Simulation summary

fluorite CdF<sub>2</sub>, uniaxial [111] strain of -0.75%; rSCAN; theoretical lowest direct bandgap 4.092 eV [experimental value: unstrained CdF2 (Fm-3m): smallest direct gap = 8.7 eV]
K2NaLiSSe [Pmm2], -0.5% biaxial strain in the (100) plane; r²SCAN; first-shell K bond distance (max.) 3.482 Å; strain along the (100) plane normal 0.301 %
Cs<sub>2</sub>HfBrI<sub>5</sub> [No. 107]; r²SCAN; lattice parameter a 8.321 Å; length of lattice vector c 11.57 Å; density ρ 4.805 g cm⁻³; mean nearest-neighbour (NN) spacing 3.081 Å
Sr<sub>3</sub>Al<sub>2</sub>P<sub>4</sub> [No. 15]; MS-B86bl (remark: doubtful: it includes the strain energy of another functional's geometry); E<sub>f</sub> -1.06 eV atom⁻¹
In<sub>2</sub>Al<sub>3</sub>N<sub>5</sub> [No. 160], +2% equibiaxial strain in (0001); r²SCAN; energy relative to the unstrained structure 11.14 meV/atom; average of the two in-plane principal stresses (tension taken as positive) 6.975 GPa
VAgGa2 [P4/mmm]; r²SCAN+D3(BJ)-ATM; E<sub>f</sub> -0.09 eV atom⁻¹
SrScPt2Zn [F222]; MS0; atomic volume 21.1 A^3/atom
CaMgIn<sub>4</sub>O<sub>8</sub> [No. 6]; PBEsol+D3(BJ) (remark: doubtful: it relaxed to a cell whose proportions differ from the given one's by over 8%); atomic volume 13.5 A^3/atom